We ran r²SCAN on SrNiSn2 (Cmcm) and found that its total magnetic moment per atom is 0.00 μB/atom. When Bi1 Mo1 O6 Y1 (Pca21) is calculated with r²SCAN, the crystal density is 6.57 g/cm3 and the atomization energy per atom is 5.69 eV atom⁻¹. We ran GGA-PBEsol on B1 C2 Ca3 (P42/mnm) and found that its volume per atom is 16.8 Å³/atom. When As3 Cd2 Li3 Mg1 (I-4m2) is calculated with r²SCAN+rVV10, the crystal density is 4.56 g/cm3, the formation energy ΔEcp relative to the most competing phases is 2 meV atom⁻¹ and the atomization energy per atom is 2.73 eV atom⁻¹. Experiment gives LaOF (R-3m) a volume of 15.96 Å³/atom (diffraction). When rhombohedral LaOF is calculated with GGA-PBEsol, the volume per atom is 15.6 Å³/atom. When Mg2GeO4 (Pnma) is calculated with r²SCAN, the ΔEf is -2.55 eV atom⁻¹. When RaAc3 (Pm-3m) is calculated with anisotropic Eliashberg theory in PBEsol, the superconducting critical temperature Tc (anisotropic Migdal–Eliashberg) is 5.1 K. When InSn2Br5 (I4/mcm) is calculated with r²SCAN+rVV10, the ΔEf is -0.81 eV atom⁻¹. When Ga1 H2 Na2 Zn1 (R3m) is calculated with r²SCAN, the ΔEf is -0.15 eV atom⁻¹. We ran r²SCAN on S2 Th1 Y1 (R-3m) and found that its total magnetic moment per atom is 0.00 μB/atom. When RbSnAs (P63mc) (gap: own, wavelength: 589, thickness: 500) is calculated with r²SCAN, the birefringence value (Δn) at λ = 589 nm is 1.314. When Li1 Pb1 Y1 (F-43m) is calculated with r²SCAN, the volume per atom is 29.1 Å³/atom. We ran phonons alone in r²SCAN, at 300 K on B2 Ho1 (P6/mmm) and found that its r2SCAN electron mean free path at 300 K is 9.6 nm. When ordered Mg0.75Zn0.25O (I4/mmm) is calculated with DD-RSH-CAM with spin-orbit coupling, the calculated E_gap is 6.31 eV. When Dy1 Ga3 Pd2 (P6/mmm) is calculated with linear response in r²SCAN, the electron-phonon coupling constant is 0.59. We ran r²SCAN on Cs8Ta7SbF48 (R-3) (remark: without LO-TO splitting) and found that its highest-frequency Γ mode without LO–TO splitting is 684 cm⁻¹. We ran HSE on Au2 S1 (Pn-3m) and found that its total magnetic moment per atom is 0.00 μB/atom. We ran PET-MAD on La1 O1 P1 Tc1 (P4/nmm) and found that its (∂P/∂T)_V at 300 K (MLIP) is 1.64 MPa/K. When Ba4 Hg1 Sn6 (P-6m2) is calculated with r²SCAN+rVV10, the crystal density is 6.13 g/cm3, the formation energy ΔEcp relative to the most competing phases is 42 meV atom⁻¹, the atomization energy per atom is 3.47 eV atom⁻¹ and the density of states at the Fermi level is 0.39 per eV per atom. We ran HSE on Ag1 Ge2 S4 Tm1 (Pm) (remark: 4f levels left out) and found that its calculated E_gap is 0.84 eV. When Mg5 Sb4 Sr1 (P-3m1) is calculated with r²SCAN+rVV10, averaged at 300 K, the mean hole effective mass mh* is 0.33 mₑ. Experiment gives GaF3 (R-3c) a volume of 11.77 Å³/atom (293 K, diffraction). We ran r²SCAN on GaF3 (R-3c) and found that its volume per atom is 11.5 Å³/atom. Experiment gives KI (Fm-3m) a band gap of 6.3 eV (rocksalt, 80 K, direct, Γ15(3/2)-Γ1 interband threshold, optical absorption). When rocksalt KI is calculated with HSE, the calculated Eg (direct) is 5.03 eV. When Mg2 Pd3 Ti1 (P-3m1) is calculated with GGA-PBEsol, the total magnetic moment per atom is 0.00 μB/atom. We ran r²SCAN on ordered Hf0.5Ti0.5Pd2Pt (I4/mmm) and found that its ΔEf is -0.87 eV atom⁻¹. When As2 Hg1 Rb4 (R-3m) is calculated with r²SCAN, the ΔEf is -0.55 eV atom⁻¹. When B6 Nb2 Sc1 (P6/mmm) is calculated with r²SCAN, the electrical resistivity of a square nanowire 8 nm wide at 300 K (r2SCAN) is 19.7 micro-ohm cm. We ran r²SCAN on Cl2 F1 Sc1 (Immm) (remark: without LO-TO splitting) and found that its highest-frequency Γ mode without LO–TO splitting is 439 cm⁻¹. We ran r²SCAN on Hf4TaN5 (R-3m) and found that its ΔEf is -1.73 eV atom⁻¹. Experimentally, GeS (Pnma) has a density of 4.24 g/cm³ (single crystal, 298 K). We ran r²SCAN+D4 on orthorhombic GeS (Pnma) and found that its crystal density is 4.09 g/cm3 and its formation energy ΔEcp relative to the most competing phases is 16 meV atom⁻¹. We ran r²SCAN+rVV10 on Cl1 H2 N1 Zn1 (I212121) and found that its crystal density is 3.00 g/cm3, its formation energy ΔEcp relative to the most competing phases is -33 meV atom⁻¹ and its atomization energy per atom is 3.27 eV atom⁻¹. When NiAs-type AlP is calculated with r²SCAN, the ρph(300 K) along the best-conducting direction (r2SCAN) is 24.59 micro-ohm cm.